First-principles data

cubic perovskite PbSnO3; GGA-PBE (remark: doubtful); hole eff. mass (directional harmonic avg.) 1.496 m₀
InGaN2 (P-4m2), +3% uniaxial strain along [001]; GW (G0W0 from PBE); calculated minimum direct band gap 0.782 eV [experiment: In0.5Ga0.5N (alloy, wurtzite, P63mc): band gap = 1.75 eV (film, 295 K, optical absorption)]
Sn2Ge5Si (Aem2); PBE+D3; relative energy vs. I-4 ordering 6.725 meV per atom
cubic SnO2 (Pa-3); PBE0@PBE; calculated minimum direct band gap 3.186 eV [experiment: SnO2 (tetragonal, P42/mnm): band gap = 3.6 eV]
rock-salt GaAs (Fm-3m); PET-OMat-S (machine-learned potential); mean atomic volume 19.5 A^3/atom [experiment: GaAs (F-43m): volume = 22.59 Å³/atom (diffraction)]
rhombohedral barium tin telluride BaSnTe2 (R-3m); GGA-PBEsol; VRH shear modulus G 20.22 GPa; isotropic Young's modulus in the Voigt–Reuss–Hill (VRH) scheme 51.46 GPa; C11 61.15 GPa; C12 17.16 GPa; C13 31.68 GPa
FeBiCl (Pmn21); GGA-PBEsol; density of states within about 0.2 eV of the Fermi energy 0.803 states/eV per atom; spin polarization near the Fermi level -41.92 %; maximum atom-resolved spin moment 2.615 μB
rhombohedral silver tantalum niobium oxide Ag2TaNbO6 (R3); MACE-MPA-0 (machine-learned potential); compression modulus 80 GPa
tetragonal CsPbClBr2 (P4/mmm), external pressure of 0.5 GPa; TPSS; calculated minimum direct band gap 1.855 eV [experiment: CsPbClBr2 (alloy, Pnma) at ambient pressure: band gap = 2.59 eV]
platinum sulfide PtS2, 2D slab; HSE06@PBE; E_vac − E_CBM 4.41 eV
hexagonal molybdenum vanadium telluride MoVTe4 (P-6m2); HSE; maximum atom-resolved spin moment 1.441 μB
HfTi3CN3 (Amm2); r²SCAN; mean atomic volume 10.2 A^3/atom
In6PNAs2Sb2 (Cm), +1.2% shear strain between [100] and [010]; GGA-PBEsol; strain energy per atom 0.388 meV per atom; shearing stress (τ) 0.384 GPa
monoclinic tantalum niobium phosphide TaNbP4 (Cm), uniaxial strain ε = +3.6% along [100]; GGA-PBEsol; strain energy per atom 20.66 meV per atom; uniaxial stress σ (positive in tension) 11.53 GPa
rhombohedral NbSTe (R3m); PBE+D3(BJ); ΔE_f -0.81 eV/atom
tetragonal CsSn2PCl6 (P4/mmm); PET-OMAD-S (machine-learned potential); C44 4.32 GPa
SrSbSe2Br, 2D slab; GGA-PBEsol; average nearest-neighbor distance 2.860 Å; distance between the outermost atomic planes 11.15 Å; unit-cell edge length a 4.332 Å; avg. NN distance at the Br site (4 neighbors) 3.064 Å
Sb2SSeI2 (Pmn21); HSE06@PBE; calculated minimum direct band gap 2.144 eV
trigonal cerium yttrium scandium oxide Ce2YScO6 (P3m1), under +1.5% shear between [0001] and [1-100]; MACE-MPA-0 (machine-learned potential); strain energy per atom 0.629 meV per atom; shearing stress (τ) 0.968 GPa
monoclinic BiSbTe3 (C2/m); r2SCAN+D3(BJ); mean atomic volume 33.9 A^3/atom
hexagonal Na6CSe (P-6m2); WC; density of states within about 0.2 eV of the Fermi energy 0.214 states/eV per atom
orthorhombic Ge2BiIn3Se8 (C222); RPBE (remark: doubtful: it includes the strain energy of another functional's geometry); ΔE_f -0.22 eV/atom
PdNiGeSi (Pmn21), +1% biaxial strain in the (100) plane, other dimensions held; revPBE; density of states within about 0.2 eV of the Fermi energy 0.339 states/eV per atom; strain energy per atom 2.608 meV per atom; mean biaxial stress (tension positive) 2.710 GPa
tetragonal tungsten titanium oxide WTiO4 (I-4m2), (001) biaxial strain, ε = +2%; PBEsol+U; mean atomic volume 11.4 A^3/atom